Computed values

Task: estimate the PBEsol result for substitutional Co on the Al site (CoAl) (site 1 of 2) in ScInAl2O6 in R3 (1 in 8).
Answer: lattice parameter a 5.114 Å, unit-cell parameter c 13.19 Å, ⟨d_NN⟩ (dopant site, 6-fold coordination) 1.929 Å and relative change in volume per atom -0.281 %

Task: estimate the r2SCAN result for moncheite (PtTe2).
Answer: lattice parameter a 4.046 Å and unit-cell parameter c 5.518 Å
In the lab, PtTe2 (P-3m1) shows a = 4.01, c = 5.2 Å (CdI2 type (C6)).

Task: estimate the PBE result for substitutional Au on the Pt site (AuPt) (site 3 of 3) in Ru5Pt3 in Pmm2 (8.33% Au).
Answer: lattice parameter a 2.757 Å, b 4.390 Å, unit-cell parameter c 9.613 Å, ⟨d_NN⟩ (dopant site, 12-fold coordination) 2.786 Å and relative change in volume per atom 0.474 %

Q: What does PBEsol give for CrB4 in Immm?
A: The lattice parameter a is 2.829 Å, the b is 4.709 Å, the unit-cell parameter c is 5.464 Å, the theoretical density is 4.344 g cm⁻³, the mean NN distance is 1.795 Å and the average distance between Cr and its 12 nearest neighbours is 2.155 Å.
As measured, it has a = 2.866, b = 4.744, c = 5.477 Å (diffraction, on the paper's own axes). As measured, CrB4 (orthorhombic, Pnnm) has a density of 4.25 g/cm³.

Q: What does PBEsol give for Zn substituting for Cu in TiPtCuAl3 in Amm2 (25% Zn)?
A: The lattice parameter a is 3.884 Å, the b is 3.694 Å, the unit-cell parameter c is 12.09 Å, the ⟨d_NN⟩ (dopant site, 12-fold coordination) is 2.750 Å and the relative change in volume per atom is 0.744 %.

Task: estimate the PBEsol result for TaNb5As3P3 in C2.
Answer: lattice parameter a 4.786 Å, b 11.44 Å and unit-cell parameter c 7.545 Å

Task: estimate the PBEsol result for MnCoPdNi in Pmm2.
Answer: lattice parameter a 2.636 Å, b 3.557 Å, unit-cell parameter c 5.202 Å, theoretical density 9.496 g cm⁻³, mean NN distance 2.461 Å and shortest nearest-neighbor distance 2.413 Å

Q: What does PBE give for MgCd2Zn3O6 in C2?
A: The lattice parameter a is 10.67 Å, the b is 4.787 Å, the unit-cell parameter c is 6.759 Å and the lattice angle β of the conventional cell is 108.2 °.

Task: estimate the PBE result for Ge substituting for Ga (site 2 of 2) in InGa2Al3N6 in Cm (1 in 6).
Answer: lattice parameter a 11.89 Å, b 3.227 Å, unit-cell parameter c 7.736 Å, ⟨d_NN⟩ (dopant site, 4-fold coordination) 1.916 Å and relative change in volume per atom 0.845 %

Task: estimate the r2SCAN result for tetragonal ZrOS in P4/nmm.
Answer: lattice parameter a 3.601 Å, unit-cell parameter c 6.376 Å, theoretical density 5.596 g cm⁻³, mean NN distance 2.381 Å and shortest nearest-neighbor distance 2.191 Å
Experimentally, ZrOS (phase not stated) has a density of 4.87 g/cm³.

Task: estimate the PBE+D3(BJ) result for substitutional P on the S site (PS) (site 3 of 4) in Cu5ZnS4Te2 in P3m1 (25% P).
Answer: lattice parameter a 3.784 Å, ⟨d_NN⟩ (dopant site, 4-fold coordination) 2.220 Å and relative change in volume per atom -0.355 %

Q: What does PBEsol give for Ba3Zr2O7 in I4/mmm?
A: The lattice parameter a is 4.181 Å and the unit-cell parameter c is 21.65 Å.

Task: estimate the r2SCAN result for Bi substituting for Mg (4-fold site) in Mg2Sn3O8 in P63mc (1 in 4).
Answer: lattice parameter a 6.427 Å, unit-cell parameter c 9.345 Å, ⟨d_NN⟩ (dopant site, 4-fold coordination) 2.261 Å and relative change in volume per atom 6.051 %

Task: estimate the r2SCAN result for substitutional Mo on the Sb site (MoSb) in Na3SbSeS3 in R3m (1 in 4).
Answer: lattice parameter a 10.02 Å, unit-cell parameter c 6.565 Å, ⟨d_NN⟩ (dopant site, 4-fold coordination) 2.278 Å and relative change in volume per atom -1.107 %

Task: estimate the r2SCAN result for AlN in F-43m.
Answer: lattice parameter a 4.370 Å, theoretical density 3.263 g cm⁻³, mean NN distance 1.892 Å and shortest nearest-neighbor distance 1.892 Å
Experimentally, AlN (F-43m) has a = 4.38 Å (zincblende). Experimentally, AlN (phase not stated) has a density of 3.26 g/cm³ (298 K, hexagonal).

Q: What does PBE give for BaCaAl4 in Pmmm?
A: The lattice parameter a is 4.534 Å, the b is 4.778 Å and the unit-cell parameter c is 7.845 Å.